Simulation summary

* cubic perovskite CsHgF3 [Pm-3m], -1.2% biaxial strain in the (111) plane: PBEsol atomic volume 19.0 Å³/atom; vs experimental value: unstrained CsHgF3 (Pm-3m): volume = 19.09 Å³/atom (diffraction)
* CuKCl2 [R-3m, no. 166]: SevenNet-l3i5 (machine-learned potential) atomic volume 38.5 Å³/atom